DFT results

With r2SCAN, we obtain for Ni₃BaP₃ [Pm3̄n] a formation energy of -0.72 eV/atom.

Calculations on MgBaPoTe [I2₁2₁2₁] with HSEsol yield a formation energy of -1.30 eV/atom.

Calculations on WCu₂O₄ [Fmm2] with HSE06 yield a formation energy of -1.41 eV/atom.

Calculations on potassium hexafluoroplatinate(IV) (K₂PtF₆) [P3̄m1] with HSE06 yield a formation energy of -2.26 eV/atom. When it is measured, the formation enthalpy is -2055 kJ/mol (at 298 K, by solution calorimetry).

Calculations on PbCs₂SeBr₆ [I4/m] with r2SCAN+rVV10 yield a formation energy of -1.14 eV/atom.

Calculations on AlRbSi [P6₃/mmc] with r2SCAN+rVV10 yield a formation energy of -0.08 eV/atom.

Calculations on Y₂Li₃AsP₂ [R3̄m] with r2SCAN yield a formation energy of -1.33 eV/atom.

With HSE06, we obtain for La₂Ca₃N₃ [I4/mmm] a formation energy of -0.91 eV/atom.